Q: What does PBEsol give for δ-niobium nitride?
A: The density ρ is 8.452 g/cc, the mean nearest-neighbour (NN) spacing is 2.190 angstrom, the unit cell dimension a is 4.380 angstrom and the mean bond length between the Nb site and its 6 nearest neighbours is 2.190 angstrom.
When it is measured, the density is 8.4 g/cm³ (fcc, 298 K) and a = 4.419 Å (rock-salt).

Task: estimate the PBEsol result for SnSiO4 in P21/c (+2% uniaxial strain along [100]).
Answer: CBM effective mass 0.28 m0

Task: estimate the r²SCAN result for a two-dimensional (2D) nanosheet of molybdenum disulfide (MoS2).
Answer: E_vac − E_CBM 4.45 eV

Q: What does PBEsol give for a two-dimensional (2D) nanosheet of GaInSSe?
A: The unit cell dimension a is 3.788 angstrom, the mean nearest-neighbour (NN) spacing is 2.490 angstrom and the thickness between the outermost atoms is 4.989 angstrom.

Q: What does LDA give for NiAuSn8 in C222 (+1% biaxial strain in the (001) plane) (remark: doubtful)?
A: The strain energy per atom is 2.176 meV atom⁻¹.

Q: What does r2SCAN+D3(BJ) give for zirconium tetrabromide (ZrBr4) in P2/c ((001) biaxial strain, ε = -3%)?
A: The volume per atom is 31.4 Å³/atom.

Task: estimate the PBEsol result for Al2In4AsSb5 in P3m1.
Answer: calculated VBM–CBM gap 0.00 eV

Q: What does PBEsol give for Pb4SnSSe4 in C2/m?
A: The volume per atom is 27.4 Å³/atom.

Task: estimate the LDA result for B2 WMo in Pm-3m.
Answer: speed of sound (shear waves, polycrystal) 3.070 km s⁻¹ and Θ_D (elastic) 411.8 K

Task: estimate the PBE result for L10 CuNi.
Answer: ⟨v_F⟩ 2.812 10⁵ m/s

Q: What does r²SCAN give for Hf2FeLiO6 in Pmm2 (under an applied pressure of 8 GPa)?
A: The net magnetization is 0.50 μB/atom.

Task: estimate the PBE result for Sn3Si2Ge5 in R3m.
Answer: DOS within ~0.2 eV of E_F 0.071 states/eV per atom

Q: What does PET-OMAD-S (machine-learned potential) give for Al3PtPd3Ge in R3 ((0001) biaxial strain, ε = +0.8%)?
A: The volume per atom is 14.6 Å³/atom.

Task: estimate the r²SCAN result for In2VPO8 in Amm2 (+3.6% biaxial strain in the (001) plane).
Answer: longest In–X distance (X = first-shell neighbor) 2.345 angstrom and strain perpendicular to the (001) plane -3.052 %

Task: estimate the PBEsol result for Hf4CN in I-4m2 (-1.5% biaxial strain in the (001) plane) (remark: doubtful).
Answer: strain energy per atom 10.10 meV atom⁻¹

Q: What does r²SCAN give for Al3B5As8 in Cm (biaxially strained by +2% in the (010) plane, cell otherwise fixed)?
A: The DOS within ~0.4 eV of E_F is 0.086 states/eV per atom, the strain energy per atom is 10.24 meV atom⁻¹ and the mean in-plane normal stress in the tension-positive convention is 4.474 GPa.

Q: What does HSE06@PBE give for magnesium aluminate spinel (biaxially strained by -1.5% in the (001) plane, cell otherwise fixed)?
A: The calculated smallest direct gap is 7.389 eV.

Task: estimate the r²SCAN result for Li2TaNbO6 in R-3.
Answer: calculated VBM–CBM gap 3.33 eV

Q: What does MACE-MPA-0 (machine-learned potential) give for LaAlO3 in P3m1 (remark: doubtful: it relaxed to a cell whose proportions differ from the given one's by over 8%)?
A: The volume per atom is 13.8 Å³/atom.
Measurements on LaAlO3 (Pm-3m) find a volume of 11.11 Å³/atom (diffraction).

Q: What does MEAM (force field) give for titanium aluminide (TiAl) in P-6m2 (under an applied pressure of 12 GPa)?
A: The volume per atom is 15.4 Å³/atom.

Task: estimate the GFN1-xTB (tight binding) result for Ga3InP4 in P3m1.
Answer: compression modulus 72 GPa

Q: What does LDA (VWN) give for CdCl2-type nickel chloride in R-3m ((0001) biaxial strain, ε = +2%)?
A: The calculated VBM–CBM gap is 0.61 eV.
Measurements on unstrained NiCl2 (R-3m) find a band gap of 4.7 eV (single crystal, 100 K, photoconductivity).

Q: What does PBEsol give for beta-lithium aluminide ((111) biaxial strain, ε = -1%)?
A: The DOS within ~0.2 eV of E_F is 0.175 states/eV per atom, the ⟨v_F⟩ is 5.455 10⁵ m/s, the strain energy per atom is 1.415 meV atom⁻¹ and the mean in-plane normal stress in the tension-positive convention is -1.355 GPa.

Q: What does PBE0@PBE give for Cd3SSeTe in Imm2?
A: The calculated smallest direct gap is 1.799 eV.

Q: What does PBE give for Pt2GeSi in Pmn21 (-1.5% biaxial strain in the (001) plane)?
A: The unit cell dimension a is 3.600 angstrom, the b lattice parameter is 5.716 angstrom, the lattice parameter c is 6.173 angstrom, the density ρ is 12.83 g/cc, the mean nearest-neighbour (NN) spacing is 2.472 angstrom and the minimum distance from Si to its nearest neighbors is 2.433 angstrom.

Q: What does PBE give for Ga5AsSb4 in Imm2 (under uniaxial strain of +0.75% in the [100] direction) (remark: doubtful: the gap is so narrow that the bands may be crossed or inverted)?
A: The calculated VBM–CBM gap is 0.02 eV.
When unstrained GaAs0.2Sb0.8 (alloy, F-43m) is measured, the band gap is 0.68 eV (polycrystal, 300 K, optical).

Q: What does PBEsol give for AlInP2 in P-4m2 (under uniaxial strain of +1% in the [110] direction)?
A: The calculated smallest direct gap is 1.440 eV.
When In0.5Al0.5P (zincblende random alloy, F-43m) is measured, the smallest direct gap is 2.6 eV (film, low-temperature optical absorption).

Q: What does WC give for AlIn2P3 in P3m1 (under uniaxial strain of -0.8% in the [0001] direction)?
A: The calculated VBM–CBM gap is 1.00 eV.

Task: estimate the PBEsol result for HfSnPb2O6 in P4/mmm.
Answer: formation energy per atom -2.05 eV per atom

Q: What does LDA give for Sb2Te3 in R-3m (+1.5% uniaxial strain along [11-20], other dimensions held)?
A: The strain energy per atom is 1.821 meV atom⁻¹ and the axial stress under uniaxial loading (tensile positive) is 1.225 GPa.

Task: estimate the MACE-MPA-0 (machine-learned potential) result for copper dialuminide (CuAl2) in I4/mmm.
Answer: lowest optical phonon frequency at Γ (imaginary shown as negative) 139.4 cm⁻¹

Q: What does PBEsol give for TiAl2BaO6 in P4/mmm?
A: The volume per atom is 10.3 Å³/atom.